Simulation summary

- FeB (Pnma), +1% uniaxial strain along [001]: GGA-PBEsol computed Eg 0.00 eV [lab value: unstrained FeB (Pnma): band gap 0 eV (a metal, no gap)]
- fluorite-type Al2Pt (Fm-3m): WC elastic tensor component C44 42.53 GPa, Hill-averaged Poisson ratio 0.362, speed of sound (longitudinal, polycrystalline) 4.787 km/s, transverse wave speed cT in a polycrystalline solid 2.224 km/s, θD from elastic constants 288.1 K
- YAgO2 (P6_3/mmc), -1.5% biaxial strain in the (11-20) plane, other dimensions held: r2SCAN meta-GGA computed Eg^dir 3.432 eV
- Sn2ZnGeO4 (Cm): GW (G0W0@PBEsol) computed Eg^dir 1.956 eV
- MgTe2 (P6_3/mmc): r2SCAN meta-GGA density 4.695 g/cc, average nearest-neighbor distance 2.842 Å, length of lattice vector a 4.533 Å, unit-cell parameter c 11.11 Å, average distance from the Te site to its first coordination shell 2.782 Å
- ordered Sc0.5In0.5N (P4/mmm): PET-OMAD-S (machine-learned potential) E_form -0.90 eV per atom
- Ga3BSb4 (R3m): GGA-PBEsol computed Eg 0.00 eV
- VWS3Se (P3m1): TPSS (remark: doubtful: it includes the strain energy of another functional's geometry) E_form -0.79 eV per atom
- Au2SnS3 (Imm2), on the lattice of Au2SnSe3: GGA-PBE (remark: doubtful: the cells may differ in a second way, such as a distortion that only some of them made, so their differences needn't come from the stated change) electronic density of states near the Fermi level (within about 0.2 eV) 0.258 states/eV per atom
- Ir3Nb2Li3B (R3m): PET-OMat-S (machine-learned potential) lowest optical phonon frequency at Γ (imaginary shown as negative) 36.10 cm⁻¹
- Mg2BaP2 (P-3m1), +1.5% biaxial strain in the (0001) plane: GW (G0W0@PBEsol) computed Eg^dir 2.561 eV
- MgPbSeTe (P3m1), at 1.5 GPa: DFT-LDA computed Eg 0.60 eV
- Mg3SSe2 (P-3m1): DFT-LDA V/N 19.2 Å3/atom
- Al4Ga2AsPSb4 (P3m1), -1.6% biaxial strain in the (0001) plane: GGA-PBE perpendicular strain ε⊥ along the (0001) normal 0.785 %
- ordered GaSb0.75As0.25 (P-43m): PET-OMAD-S (machine-learned potential) E_form -0.16 eV per atom
- WTiLi2O6 (P4/mmm): r2SCAN meta-GGA (remark: doubtful) electron effective mass m* 0.29 mₑ
- ZnPdMg2 (P4/mmm), +1% uniaxial strain along [001], other dimensions held: GGA-PBEsol (remark: doubtful) Fermi-surface average of vF 9.464 10⁵ m/s
- half-Heusler YNiBi (F-43m), +3% biaxial strain in the (001) plane, other dimensions held: GGA-PBEsol lowest optical phonon frequency at Γ (imaginary shown as negative) 130.8 cm⁻¹
- Ni2CoSi6 (Immm), +3% biaxial strain in the (001) plane, other dimensions held: PET-OMat-S (machine-learned potential) ΔE vs. the undeformed cell 23.45 meV per atom, average in-plane stress (tensile positive) 9.092 GPa
- HfZrCN (R3m), on the lattice of ZrTaCN: DFT-LDA electronic density of states near the Fermi level (within about 0.2 eV) 0.222 states/eV per atom, Fermi-surface average of vF 8.975 10⁵ m/s
- ordered In0.75Ga0.25P0.25As0.75 (Pm): GGA-PBE length of lattice vector a 6.992 Å, lattice constant b 4.243 Å, unit-cell parameter c 7.367 Å, density 5.090 g/cc, average nearest-neighbor distance 2.543 Å, conventional-cell β 90.00 deg
- Nb5N6 (P6_3/mcm): r2SCAN meta-GGA length of lattice vector a 5.209 Å, unit-cell parameter c 10.41 Å, density 7.450 g/cc, average nearest-neighbor distance 2.149 Å, distance from nitrogen to the closest atom in its first coordination shell 2.135 Å, longest N bond length in the first coordination shell 2.192 Å [lab value: a = 5.193, c = 10.38 Å (diffraction)]
- AgNb (P4/nmm), +0.5% biaxial strain in the (001) plane: MS2 electronic density of states near the Fermi level (within about 0.2 eV) 0.760 states/eV per atom, Fermi-surface average of vF 4.093 10⁵ m/s
- A15 Cr3Si: GGA-PBEsol V/N 11.1 Å3/atom [lab value: volume 11.81 Å³/atom (diffraction)]